Q: What does DFT (r2SCAN) give for MoRuB4 (space group #51)?
A: The calculated band gap E_g is 0.0 eV.

Q: What does hybrid DFT (HSE06) give for ordered Ga0.25Al0.75N (space group #186)?
A: The calculated band gap E_g is 5.0 eV.
Experiment gives Ga0.25Al0.75N (alloy, wurtzite, P63mc) a band gap of 5.25 eV (film, 300 K, deep-UV photoluminescence).

Q: What does DFT (r2SCAN) give for HgHfF6 (space group R-3)?
A: The calculated band gap E_g is 4.2 eV.

Q: What does r2SCANh give for MgWO4 (space group #12)?
A: The calculated band gap E_g is 4.0 eV.
Experiment gives MgWO4 (wolframite, monoclinic, P2/c) a band gap of 4.06 eV.

Q: What does GW (G0W0 from r2SCAN) give for NaNbO2 (space group #194)?
A: The calculated band gap E_g is 2.3 eV.

Task: estimate the hybrid DFT (HSE06) result for ordered Hf0.5Zr0.5Cl4 (space group #5).
Answer: calculated band gap E_g 4.4 eV

Task: estimate the hybrid DFT (HSE06) result for HgGe2Si20P6H6 (space group #148).
Answer: calculated band gap E_g 2.1 eV

Task: estimate the hybrid DFT (HSE06) result for PbSnO3 (space group R3c).
Answer: calculated band gap E_g 2.9 eV
In experiments on PbSnO3 (Fd-3m), the band gap is 2.8 eV (powder, UV-vis diffuse reflectance).

Task: estimate the HSEsol result for Na2TlCl5 (space group #63).
Answer: calculated band gap E_g 2.8 eV

Task: estimate the DFT (r2SCAN) result for MgHfH4 (space group R3m).
Answer: calculated band gap E_g 0.0 eV

Q: What does rev-vdW-DF2 give for PdSe2 (space group #205)?
A: The calculated band gap E_g is 0.0 eV.
Experiment gives PdSe2 (Pbca) a band gap of 0.4 eV (powder, resistivity).

Task: estimate the hybrid DFT (HSE06) result for Ta2Fe2SnTe (space group #115).
Answer: calculated band gap E_g 1.4 eV

Task: estimate the DFT (r2SCAN) result for Al2SiSeS4 (space group #44).
Answer: calculated band gap E_g 2.4 eV

Q: What does hybrid DFT (HSE06) give for PaCoPb (space group #216)?
A: The calculated band gap E_g is 1.0 eV.

Task: estimate the DFT (PBEsol) result for Na2Al4O7 (space group P-3).
Answer: calculated band gap E_g 3.9 eV

Q: What does hybrid DFT (HSE06) give for K6NaGeVO8 (space group P21)?
A: The calculated band gap E_g is 4.6 eV.

Q: What does DFT (r2SCAN) give for HgNb2O6 (space group #60)?
A: The calculated band gap E_g is 3.2 eV.

Task: estimate the r2SCAN+D4 result for HgSb2S4 (space group #12).
Answer: calculated band gap E_g 1.4 eV

Task: estimate the DD-r2SCANH with spin-orbit coupling result for YBi15O24 (space group #6).
Answer: calculated band gap E_g 3.0 eV

Q: What does hybrid DFT (HSE06) give for CuZnGePN4 (space group #82)?
A: The calculated band gap E_g is 2.6 eV.

Task: estimate the hybrid DFT (HSE06) result for Li2Ni9Si3O16 (space group #8).
Answer: calculated band gap E_g 4.2 eV

Q: What does DFT (r2SCAN) give for RaTaO3 (space group #221)?
A: The calculated band gap E_g is 0.0 eV.

Q: What does hybrid DFT (HSE06) give for CsLaTe2 (space group #166)?
A: The calculated band gap E_g is 2.2 eV.

Task: estimate the GW (G0W0 from r2SCAN) result for Cd2SiTe4 (space group #82) (start: r²SCAN).
Answer: calculated band gap E_g 2.1 eV